| Formula | Space group | System | Functional | Remark | Result | lab value |
|---|---|---|---|---|---|---|
| 6H-ZnS | P63mc | Si substituting for S (site 1 of 3), 1 in 24 | LDA | doubtful: the moment doesn't fit the electron count, so bands are partly filled on this k-mesh | calculated widest gap near the Fermi level 0.618 eV; calculated gap between filled and empty levels 0.000 eV | undoped ZnS (6H, P63mc): band gap = 3.84 eV |
| monoclinic MgCd₃Zn₂O₆ | Pm, no. 6 | - | DSH | - | calculated widest gap near the Fermi level 2.357 eV; calculated gap between filled and empty levels 2.357 eV | - |
| trigonal PbCo₂F₆ | P3̄1m, no. 162 | Coᵢ× center, 27-atom cell | WC | doubtful | calculated widest gap near the Fermi level 0.366 eV | - |
| As2S5 | C2/c | - | r2SCAN+D3(BJ)-ATM | - | calculated widest gap near the Fermi level 1.599 eV; calculated gap between filled and empty levels 1.599 eV | As2S5 (amorphous): optical gap = 2.2 eV (optical absorption edge) |
| Al4CO4 | Cmc21 | Ge substituting for C, 1 in 6 | r2SCANh | - | calculated widest gap near the Fermi level 3.811 eV; calculated gap between filled and empty levels 3.811 eV | - |
| tetragonal Cs₂Sr₂PAs | P4mm, no. 99 | V_Cs× center (next to 1 P), 24-atom cell | r²SCAN | - | calculated widest gap near the Fermi level 1.515 eV; calculated gap between filled and empty levels 0.000 eV | - |
| WSTe | - | I_S center in a sheet, 1 in 12 | HSE06 | - | calculated widest gap near the Fermi level 1.377 eV; calculated gap between filled and empty levels 0.000 eV | - |
| beta1-K₂ThF₆ | - | O_F center (10-fold site), 5.56% O | r²SCAN | doubtful | calculated widest gap near the Fermi level 4.021 eV | - |
| Ba2IrZnO6 | Fm-3m | - | revM06 | not the ground state | calculated widest gap near the Fermi level 3.401 eV; calculated gap between filled and empty levels 3.401 eV; largest spin moment on one atom 1.735 μB | - |
| triclinic Rb₂Sb₂SSe₃ | P1, no. 1 | I_Se center (site 1 of 3), 1 in 12 | DD-RSH-CAM | - | calculated widest gap near the Fermi level 1.761 eV; calculated gap between filled and empty levels 1.761 eV; net spin moment of the cell 1 μB; largest spin moment on one atom 0.310 μB | - |
| monoclinic TiS₃ | P2₁/m, no. 11 | Ni_S center (site 2 of 3), 4.17% Ni | HSE06 | - | calculated widest gap near the Fermi level 0.860 eV; calculated gap between filled and empty levels 0.860 eV | undoped TiS3 (P21/m): band gap = 0.9 eV (77 K, photocurrent spectroscopy) |
| rutile SnO₂ | - | - | LDA | - | calculated widest gap near the Fermi level 1.089 eV; calculated gap between filled and empty levels 1.089 eV | band gap = 3.62 eV (rutile, 298 K) |
| monoclinic Sr₂H₃B₅O₁₁ | C2, no. 5 | V_H× center (2-fold site), 42-atom cell | DSH | - | calculated widest gap near the Fermi level 7.353 eV; calculated gap between filled and empty levels 7.353 eV; net spin moment of the cell 1 μB; largest spin moment on one atom 0.775 μB | - |
| La3MnGaSe7 | P63 | P substituting for Se (site 2 of 3), 1 in 28 | HSE06 | not the ground state | calculated widest gap near the Fermi level 1.917 eV; calculated gap between filled and empty levels 0.423 eV; net spin moment of the cell 19 μB; largest spin moment on one atom 4.460 μB | - |
| monoclinic BiNbO₄ | C2/c, no. 15 | W_Nb center, 1 in 4 | rMS-RPBEl | - | calculated widest gap near the Fermi level 2.130 eV; calculated gap between filled and empty levels 0.126 eV | undoped BiNbO4 (phase not stated): band gap = 2.6 eV |
| rhombohedral Li₃SbS₃ | R3̄, no. 148 | - | HSE06 | - | calculated widest gap near the Fermi level 2.719 eV; calculated gap between filled and empty levels 2.719 eV | - |
| rhombohedral Sn₂Ge₃SiN₈ | R3m, no. 160 | - | HSE06 | - | calculated widest gap near the Fermi level 2.813 eV; calculated gap between filled and empty levels 2.813 eV | - |
| cristobalite-like GeSe₂ | I4̄2d, no. 122 | - | QSGW | - | calculated widest gap near the Fermi level 2.947 eV; calculated gap between filled and empty levels 2.947 eV | GeSe2 (amorphous): optical gap = 2.2 eV (optical absorption) |
| monoclinic AlAsSe₃ | C2/m, no. 12 | - | LDA | - | calculated widest gap near the Fermi level 0.584 eV; calculated gap between filled and empty levels 0.584 eV | - |
| trigonal GaAl₅As₂Sb₄ | P3m1, no. 156 | V_Ga× center, 48-atom cell | HLE16 | doubtful: the moment doesn't fit the electron count, so bands are partly filled on this k-mesh | calculated widest gap near the Fermi level 0.303 eV; calculated gap between filled and empty levels 0.000 eV | - |
| HP2-SiS₂ | - | C_S center (site 3 of 6), 1 in 24 | B3LYP | - | calculated widest gap near the Fermi level 3.121 eV; calculated gap between filled and empty levels 3.121 eV; net spin moment of the cell 2 μB; largest spin moment on one atom 1.010 μB | - |
| PbCdS2 | Cm | - | rev-vdW-DF2 | - | calculated widest gap near the Fermi level 0.920 eV; calculated gap between filled and empty levels 0.920 eV | - |
| beta-ZnP₂ | - | Cl_P center (site 3 of 4), 1 in 16 | GGA-PBEsol | - | calculated widest gap near the Fermi level 0.755 eV; calculated gap between filled and empty levels 0.755 eV | undoped ZnP2 (beta, monoclinic, P21/c): band gap = 1.6 eV (exciton optical spectroscopy) |
| monoclinic LiFeMoO₄Cl | P2₁/m, no. 11 | - | r2SCANh | doubtful | calculated widest gap near the Fermi level 1.696 eV | - |